r²SCAN predicts that Ge2Pt2Rh [P-3m1] (remark: without LO-TO splitting) has a highest optical phonon frequency at Γ of 232 cm^-1.

SevenNet-l3i5+D3(BJ) (machine-learned potential) gives HLaO3Se [P2_1/m] an enthalpy of formation of -1.6 eV per atom.

GGA-PBEsol gives AlHfNi6 [P-6m2] an enthalpy of formation of -0.4 eV per atom.

MACE-MPA-0 (machine-learned potential) predicts that Zr2Sn [I4/mmm] has a lowest optical-branch frequency at the BZ center (negative for an imaginary mode) of 148.1 cm^-1.

rev-vdW-DF2 gives AlTiW [I4mm] an electronic DOS in a window of about ±0.2 eV centered on the Fermi energy of 1.043 states/eV per atom and an average Fermi velocity of 2.354 10⁵ m/s.

MACE-MPA-0 (machine-learned potential) predicts that ZnInGaS4 [I-4] has an enthalpy of formation of -0.7 eV per atom.

HSE gives Hf2N4RuTi [P2/m] an atomic volume of 11 A^3/atom.

SevenNet-l3i5 (machine-learned potential) gives CsLaTe3Zn [Cmcm] an atomic volume of 40 A^3/atom. In experiments on it, the volume is 37.97 Å³/atom (153 K, diffraction).

r2SCAN+D3(BJ) gives MoNbS6V [Cm] an enthalpy of formation of -1.1 eV per atom.

MACE-MPA-0 (machine-learned potential) gives half-Heusler GeIrNb an atomic volume of 19 A^3/atom. Measurements on GeIrNb (Pnma) find a volume of 15.52 Å³/atom (diffraction).

GGA-PBEsol predicts that AlBN2 [R3m] (3 GPa) has an atomic volume of 8 A^3/atom.

HSE gives Ga2Ru [Fddd] an atomic volume of 14 A^3/atom.